Computed values

Q: What does PBEsol give for TlNaI2 [P4/mmm]?
A: The formation energy is -1.00 eV/atom.

Q: What does PBEsol give for ordered PdIn0.5Al1.5 [Fmm2] (under biaxial strain of +2% in the (100) plane)?
A: The volume is 17.3 Å³/atom.

Q: What does PBEsol give for cubic Pt3Al (+3% uniaxial deformation along [110], cell otherwise fixed)?
A: The mean distance to the nearest neighbour is 2.736 Å, the shortest distance from Al to its first shell of neighbours is 2.736 Å and the longest distance from Al to its first shell of neighbours is 2.818 Å.

Q: What does r2SCAN give for ordered Sn0.1Ge0.7Si0.2 [R3m] (under biaxial strain of +2.25% in the (0001) plane)?
A: The energy relative to the unstrained cell is 11.99 meV/atom and the mean in-plane stress, positive in tension is 3.512 GPa.

Experiment gives Zr (hcp, P63/mmc) at ambient pressure a = 3.229, c = 5.141 Å and a density of 6.51 g/cm³ (293 K).
Task: estimate the PBEsol result for alpha-Zr [P63/mmc] (at 8 GPa).
Answer: lattice constant a 3.094 Å, lattice constant c 5.039 Å, density 7.254 g/cm³, mean distance to the nearest neighbour 3.089 Å, shortest distance from Zr to its first shell of neighbours 3.089 Å and longest distance from Zr to its first shell of neighbours 3.094 Å

Task: estimate the r2SCAN+rVV10 result for molybdenum digermanide (MoGe2) [Pnma] (+2% [001] uniaxial strain).
Answer: density of states within about 0.4 eV of the Fermi level 0.132 states/eV per atom

When TiN (Fm-3m) is measured, the C44 is 163 GPa (cubic), the Poisson's ratio is 0.22 (ceramic), the longitudinal speed of sound is 9.4 km/s (Brillouin scattering), the transverse speed of sound is 5.72 km/s (Brillouin scattering) and the Debye temperature is 650 K.
Task: estimate the LDA result for rocksalt titanium(III) nitride [Fm-3m].
Answer: elastic constant C44 179.9 GPa, Poisson's ratio (Hill average) 0.226, longitudinal speed of sound in a polycrystal 10.37 km/s, transverse speed of sound in a polycrystal 6.171 km/s and elastic Debye temperature 975.3 K

Task: estimate the MACE-MPA-0 (machine-learned potential) result for Ti4WC5 [R-3m] (-0.8% biaxial strain in the (0001) plane).
Answer: volume 10.1 Å³/atom

Q: What does MACE-MPA-0 (machine-learned potential) give for Na2BaSnO4 [P-6m2] (remark: without LO-TO splitting)?
A: The highest zone-center phonon is 636 cm-1.

Q: What does PBEsol give for MnRhGe [P-62m]?
A: The density of states within about 0.2 eV of the Fermi level is 0.540 states/eV per atom, the spin polarisation near the Fermi level is -42.79 % and the largest spin moment on one atom is 3.469 μB.

Q: What does r2SCAN give for PbTiS3 [Pm-3m]?
A: The volume is 21.6 Å³/atom.

Q: What does PBE give for In3PAs2 [I-4m2]?
A: The shear modulus (Hill average) is 26.77 GPa, the Young's modulus (Hill average) is 68.51 GPa, the elastic constant C11 is 92.97 GPa, the elastic constant C12 is 22.68 GPa, the elastic constant C13 is 39.92 GPa and the elastic constant C33 is 75.35 GPa.

Q: What does r2SCAN give for Ag11CuSn4 [Fmm2] (under biaxial strain of -3% in the (010) plane)?
A: The lattice constant a is 9.264 Å, the lattice constant b is 12.37 Å, the lattice constant c is 10.09 Å, the density is 9.907 g/cm³, the mean distance to the nearest neighbour is 2.848 Å and the shortest distance from Ag to its first shell of neighbours is 2.838 Å.

When Ga3AlN4 (alloy, P63mc) is measured, the band gap is 3.95 eV (film, 106 nm, 300 K, spectroscopic ellipsometry).
Q: What does PBEsol give for Ga3AlN4 [P3m1] (+1.6% uniaxial strain along [0001], other dimensions held)?
A: The computed band gap is 2.14 eV.

Q: What does EAM (force field) give for NiPd [P63/mmc]?
A: The bulk modulus is 146 GPa.

When Sr2ZnWO6 (Fm-3m) at ambient pressure is measured, a = 7.956 Å (diffraction).
Q: What does PBE give for cubic double perovskite strontium zinc tungstate (under an applied pressure of 2 GPa)?
A: The lattice constant a is 8.004 Å, the density is 6.742 g/cm³, the mean distance to the nearest neighbour is 2.122 Å, the shortest distance from O to its first shell of neighbours is 1.927 Å, the longest distance from O to its first shell of neighbours is 2.075 Å and the change in volume is -1.412 %.